Measurements on NbN (P63/mmc) find a volume of 10.55 Å³/atom (diffraction). PBE predicts that delta′-NbN in P6₃/mmc, hexagonal has an atomic volume of 10.7 Å³/atom.
As measured, ScCl3 (R-3) has a volume of 26.11 Å³/atom (293 K, diffraction). r2SCAN+D3(BJ) gives ScCl3 in R-3 an atomic volume of 25.5 Å³/atom.
Measurements on C (Fd-3m) find a volume of 5.67 Å³/atom (diffraction). rSCAN gives C in Fd3̄m, cubic an atomic volume of 5.6 Å³/atom.
Experiment gives MoCo3 (P63/mmc) a volume of 11.69 Å³/atom (diffraction). PET-OMat-S (machine-learned potential) gives MoCo₃ intermetallic in Pm3̄m, cubic an atomic volume of 11.5 Å³/atom.